Calculated properties

According to HSE06 hybrid DFT, Na2CuClBr2 [P3m1] has a calculated band gap of 3.21 eV.
At the PBE+D3(BJ) level, Al3B5As8 [Pm, monoclinic] shows a lattice constant a of 6.191 Å, a lattice constant b of 3.293 Å, a lattice constant c of 12.77 Å, a density of 4.706 g/cm³, a mean distance to the nearest neighbour of 2.076 Å and a β of the conventional cell of 95.57 °.
At the PET-OMat-S (machine-learned potential) level, HfTi3N4 [C2/m] (+4.5% biaxial strain in the (001) plane, other dimensions held) shows an energy relative to the unstrained cell of 70.04 meV/atom and a mean in-plane stress, positive in tension of 22.15 GPa.
According to GGA-PBEsol, WFeCu2Sb2 [P4mm] (+4.5% uniaxial strain along [110], other dimensions held) has a mean distance to the nearest neighbour of 2.588 Å, a shortest distance from Cu to its first shell of neighbours of 2.524 Å and a longest distance from Cu to its first shell of neighbours of 2.670 Å.
At the GGA-PBEsol level, a 2D form of HfSe2 shows an ionization potential of 5.47 eV.
According to GGA-PBEsol, fcc Sn has a density of 7.409 g/cm³, a mean distance to the nearest neighbour of 3.351 Å, a lattice constant a of 4.739 Å and a shortest distance from Sn to another atom of 3.351 Å. Experimentally, Sn (A5, I41/amd) has a density of 7.3 g/cm³ (298 K).
At the r2SCAN meta-GGA level, KScZr2O6 [Amm2, orthorhombic] shows a calculated smallest direct gap of 4.167 eV.
At the HSEsol level, Pb2Sb2O5 [P-3m1, trigonal] shows a calculated band gap of 0.52 eV.
According to GGA-PBE, Ni [I4/mmm, tetragonal] has a highest zone-centre vibration of the computed cell of 287.5 cm⁻¹ and a largest spin moment on one atom of 0.132 μB. Measurements on Ni (Fm-3m) find an ordered moment of 0.62 μB (for Ni, neutron scattering).
At the GGA-PBEsol level, HfZrTi2O8 [C222, orthorhombic] (uniaxial [010] strain of +2%) shows an energy relative to the unstrained cell of 1.778 meV/atom and a uniaxial stress, positive in tension of 2.424 GPa.
According to GGA-PBE, monoclinic WO3 [P21/c] (+1.6% uniaxial strain along [001]) (remark: doubtful: the cells may differ in a second way, such as a distortion that only some of them made, so their differences needn't come from the stated change) has a volume of 14.4 Å³/atom. As measured, unstrained WO3 (P21/c) has a volume of 13.22 Å³/atom (diffraction).
At the PW91 level, Ba2LaIrO6 [Fm-3m] shows a density of states within about 0.2 eV of the Fermi level of 0.363 states/eV per atom, a spin polarisation near the Fermi level of -83.68 % and a largest spin moment on one atom of 1.106 μB.
According to TPSS, Re2SSeTe2 [P3m1, trigonal] (lattice parameters set to W2SSeTe2 values) has a density of states within about 0.2 eV of the Fermi level of 0.985 states/eV per atom.
According to r2SCAN+rVV10, HfTa2Fe [P4/mmm, tetragonal] has a magnetic moment of 0.21 μB/atom.
According to HSE06@PBE, AlGa2P3 [Imm2, orthorhombic] (under an applied pressure of 8 GPa) has a calculated band gap of 2.13 eV.
At the r2SCAN meta-GGA level, calcite-type NiCO3 (uniaxial [11-20] strain of +2%) (remark: doubtful) shows an electron effective mass of 4.40 m_e.
According to vdW-DF2, HfZr2TiSi4 [Pm, monoclinic] (+3% biaxial strain parallel to (001)) has a density of states within about 0.2 eV of the Fermi level of 0.306 states/eV per atom, an energy relative to the unstrained cell of 21.40 meV/atom and a mean in-plane stress, positive in tension of 6.124 GPa.
According to RPBE, SrAl2SnO6 [R32, rhombohedral] (remark: doubtful: it includes the strain energy of another functional's geometry) has a formation energy of -2.17 eV/atom.
According to rSCAN, PtSn4 [Ccce, orthorhombic] (under biaxial strain of -3.6% in the (001) plane, other dimensions fixed) has a density of states within about 0.2 eV of the Fermi level of 0.264 states/eV per atom.
According to DFT-LDA, brucite-type H2CdO2 (+1% biaxial strain parallel to (0001)) has an energy relative to the unstrained cell of 0.938 meV/atom and a mean in-plane stress, positive in tension of 1.582 GPa.
According to GGA-PBEsol, EuVO2S [P4/mmm, tetragonal] has a largest spin moment on one atom of 6.463 μB.
At the DFT-LDA level, Ge2Si [Pmn21] (-4.5% uniaxial strain along [001], other dimensions held) (remark: doubtful) shows an energy relative to the unstrained cell of 18.93 meV/atom.
At the rev-vdW-DF2 level, CuGaTe2 [R3m, rhombohedral] shows a density of 6.914 g/cm³, a mean distance to the nearest neighbour of 2.690 Å, a lattice constant a of 4.084 Å, a lattice constant c of 19.38 Å and a mean distance from the Cu site to its 6 nearest neighbours of 2.662 Å. In the lab, CuGaTe2 (chalcopyrite, I-42d) shows a density of 5.99 g/cm³.
At the GGA-PBEsol level, Si3As4 [Fd-3m] shows a formation energy of 0.12 eV/atom.